{"compound": "ZnPb₆Se₇", "space_group": "R3̄m", "system": "+3.6% strain along the [0001] axis, no transverse cell relaxation", "method": "DFT-PBEsol", "strain energy per atom [meV atom⁻¹]": 8.533, "σ_uniaxial (tensile > 0) [GPa]": 2.789}
{"compound": "HgCl", "space_group": "I4/mmm", "method": "PBEsol+D3(BJ)", "remark": "doubtful: it relaxed to a cell whose proportions differ from the given one's by over 8%", "softest optical mode frequency at q = 0 (negative if unstable) [cm⁻¹]": 29.10}
{"compound": "Hf3NbTi2N6", "space_group": "C2/m", "method": "PET-OMAD-S (machine-learned potential)", "average volume per atom [Å³/atom]": 10.6}
{"compound": "AlGaInP₃", "space_group": "P3m1", "method": "DFT-PBEsol", "effective mass of electrons [m_e]": 0.10}
{"compound": "NiCoGeSi", "space_group": "P2₁/m", "system": "uniaxial [001] strain of +1.5%", "method": "DFT-PBE", "longest center-to-vertex distance in the Si coordination polyhedron [angstrom]": 2.399}
{"compound": "Cd₂AsF", "space_group": "R3̄m", "system": "at p = 10 GPa", "method": "DFT-PBEsol", "average volume per atom [Å³/atom]": 15.6}
{"compound": "CsLiTa2O6", "space_group": "Pmm2", "method": "DFT-PBEsol", "remark": "without LO-TO splitting", "highest phonon wavenumber at q = 0 (without LO–TO splitting) [cm⁻¹]": 911}
{"compound": "HfSeO", "system": "two-dimensional (2D) nanosheet, in-plane ε_xx = ε_yy = +0.5%", "method": "DFT-PBEsol", "strain energy per atom [meV atom⁻¹]": 0.726, "mean in-plane 2D stress (positive = tensile) [N/m]": 0.781}
{"compound": "CdIrLi₂", "space_group": "F4̄3m", "system": "using the Li₂IrGa cell parameters", "method": "rev-vdW-DF2", "density of electronic states g(E) within roughly 0.2 eV on either side of the Fermi level [states/eV per atom]": 0.287, "⟨v_F⟩ [10⁵ m/s]": 6.204}
{"compound": "TaKO₃", "space_group": "Pm3̄m", "system": "biaxially strained by +2.4% in the (111) plane, cell otherwise fixed", "method": "PBE0", "calculated E_g^dir [eV]": 4.649, "experiment": "unstrained TaKO3 (Pm-3m): smallest direct gap 4.35 eV (single crystal, spectroscopic ellipsometry)"}
{"compound": "Ga2AlSbAs2", "space_group": "Imm2", "method": "MACE-MPA-0+D3(BJ) (machine-learned potential)", "softest optical mode frequency at q = 0 (negative if unstable) [cm⁻¹]": 62.73}
{"compound": "α-MoSi₂", "system": "uniaxial [001] strain of -2.4%", "method": "DFT-PBE", "average Poisson strain [%]": 0.437}
{"compound": "Sr₃SSe₂", "space_group": "P6̄m2", "method": "PET-OMat-S+D3(BJ) (machine-learned potential)", "elastic stiffness constant C44 [GPa]": 30.18}
{"compound": "ordered In₀.₅Ga₀.₅P", "space_group": "P4̄m2", "system": "using the InGaAs₂ cell parameters", "method": "MACE-MPA-0 (machine-learned potential)", "elastic stiffness constant C44 [GPa]": 37.09, "ν (Hill average)": 0.206, "longitudinal wave speed c_L in a polycrystal [km s⁻¹]": 4.561, "transverse elastic wave velocity in the polycrystal [km s⁻¹]": 2.776, "elastic Debye temperature θ_D [K]": 305.2}
{"compound": "Mg₃P₂", "space_group": "P3̄m1", "method": "DFT-PBEsol", "static relative permittivity": 21.0}
{"compound": "AlInO₃", "space_group": "R3m", "system": "using the GaAlO₃ cell parameters", "method": "DFT-PBEsol", "calculated bandgap energy [eV]": 0.57}